[PBEsol] GaNiTi₂ (#123): formation enthalpy = -0.44 eV per atom
[HSE06] Al₃PtRhRu (#38) (remark: without LO-TO splitting): highest-frequency Γ mode without LO–TO splitting = 353 cm-1
[AM05] Pd5Pb (R32): mean atomic volume = 15.7 Å^3/atom
[r2SCAN+D3(BJ)-ATM] ordered Rb₀.₈K₀.₂H (#166): static dielectric constant = 7.2
[r2SCAN] In₂Zn (#140): 300 K lattice-scattering resistivity in the basal plane = 12.87 micro-ohm cm, phonon-limited electrical resistivity ρc at 300 K = 11.99 micro-ohm cm, total EPC strength λ = 0.865, electron mean free path (EMFP) at 300 K = 7.667 nm
[HSE06] CuRuHf₂ (#225), +0.8% uniaxial strain along [110]: mean atomic volume = 17.1 Å^3/atom
[r2SCAN] AlAgPdHf (#216), at 10 GPa: lowest Γ-point phonon frequency excluding acoustic modes (imaginary reported as negative) = 118.2 cm-1
[PBEsol] bct Si (I4/mmm), +0.75% uniaxial strain along [001]: mean atomic volume = 21.2 Å^3/atom; vs lab value: unstrained Si (Fd-3m): volume = 20.02 Å³/atom (300 K, diffraction)